| formula | space group | case | functional | remark | result | lab value |
|---|---|---|---|---|---|---|
| naquite (iron monosilicide) | - | - | SevenNet-l3i5 (machine-learned potential) | - | volume 11.0 Å³/atom | - |
| N8SiTi5 | F-43m, no. 216 | (001) in-plane biaxial strain of -1% | DFT-PBE | - | mean electron mass 0.25 m_e | - |
| WS2 (tungsten disulfide) | P4_2/mnm, no. 136 | - | MACE-MPA-0 (machine-learned potential) | - | energy of formation -0.37 eV/atom | WS2 (P63/mmc): formation enthalpy = -259.4 kJ/mol, or -0.8962 eV/atom (thermochemical tables) |
| ilmenite-type lithium tantalate | - | shear strain of +1.8% between the [11-20] and [0001] directions | DFT-PBE | - | energy relative to the unstrained cell 0.164 meV/atom; shear stress 0.255 GPa | - |
| MnVN2Br2 | P-6m2 | -0.75% biaxial strain in the (0001) plane | DFT (LDA) | - | calculated band gap 0.00 eV | - |
| CdO2Sn | P4mm, no. 99 | lattice fixed to that of MgSnO2 | HSE06@PBE | - | calculated smallest direct gap 1.564 eV | - |
| AgLi | P3m1, no. 156 | under uniaxial strain of +2% in the [11-20] direction | SCAN | - | density of states within about 0.2 eV of the Fermi level 0.323 states/eV per atom; mean Fermi velocity 10.04 10⁵ m/s | - |
| PbBr2 (lead bromide) | P-3m1, no. 164 | - | rVV10 | - | density 5.739 g/cm³; mean distance to the nearest neighbour 3.083 Å; lattice constant a 4.449 Å; lattice constant c 6.194 Å; shortest distance from Pb to another atom 3.083 Å | PbBr2 (orthorhombic, Pnma): density = 6.71 g/cm³ (calculated density, presumably from X-ray cell) |
| AlAs4B2Ga | P-42m, no. 111 | - | WC | - | hole mass (harmonic mean over directions) 0.196 m_e; shear modulus (Hill average) 62.96 GPa; Young's modulus (Hill average) 155.2 GPa; elastic constant C11 148.9 GPa; elastic constant C12 67.23 GPa | - |
| CoFe2Ni4Pd | Pmmm, no. 47 | - | optB88-vdW | - | density of states within about 0.2 eV of the Fermi level 0.678 states/eV per atom; spin polarisation near the Fermi level -52.62 %; largest spin moment on one atom 2.806 μB | - |
| CdHgS2Se2Sn | C2, no. 5 | - | PET-OMAD-S (machine-learned potential) | - | volume 27.2 Å³/atom | - |
| Pb2W | P6_222, no. 180 | at 1 GPa | DFT-PBE | - | lattice constant a 5.545 Å; lattice constant c 7.619 Å; density 14.69 g/cm³; mean distance to the nearest neighbour 2.989 Å; shortest distance from W to its first shell of neighbours 2.989 Å; longest distance from W to its first shell of neighbours 3.227 Å | - |
| Mo3S8W | P-6m2, no. 187 | (0001) in-plane biaxial strain of -2.4% | GFN1-xTB (tight binding) | doubtful: it relaxed to a cell whose proportions differ from the given one's by over 8% | volume 16.9 Å³/atom | - |
| Ge2N4Si | Cc, no. 9 | (010) in-plane biaxial strain of -4.5% | PBE0@PBE | - | calculated band gap 4.84 eV | - |
| 4H-silicon carbide | - | (0001) in-plane biaxial strain of +1.5% | AM05 | - | volume 10.6 Å³/atom | unstrained SiC (24-layer polytype, R3m): volume = 10.37 Å³/atom (diffraction) |
| Al2AsB2Sb3 | R3m, no. 160 | - | PET-OMAD-S (machine-learned potential) | - | energy of formation 0.31 eV/atom | - |